Simulation summary

Compound, Space group, Method, Bulk modulus B [GPa], lab value
CdZn₃BiSb₇, #4, r2SCAN+rVV10, 44, -
ordered La₂Sn₁.₅Ge₀.₅O₇, #166, r2SCAN, 177, -
Tb2InGe2, P4/mbm, r2SCAN, 74, -
BaSr₂Nb₄O₈Te, #11, PBEsol, 116, -
BaFe₂O₄, #4, r2SCAN+U, 70, -
cubic BaFeO3, Pm-3m, r2SCAN, 162, bulk modulus = 120 GPa (powder X-ray diffraction in a diamond-anvil cell to 50 GPa)
NaGaTe2, P3m1, r2SCAN+rVV10, 24, -
HgCd3Se4, Pmn21, r2SCAN+rVV10, 54, -
SnTa₂MoSe₃S₃, #156, r2SCAN, 46, -
AuAlO₂, #33, r2SCAN+rVV10, 107, -
Ni₂CrWO₈, #59, r2SCAN, 82, -
MgSnVO₃F₃, #29, r2SCAN, 143, -
TlNbO₂F₂, #8, r2SCAN+rVV10, 42, -
CsBr₂Cl₅, #2, r2SCAN+rVV10, 12, -
Tl₂NiGeO₆, #14, r2SCAN+U, 179, -
Lu2SbTe, R-3m, r2SCAN+rVV10, 70, -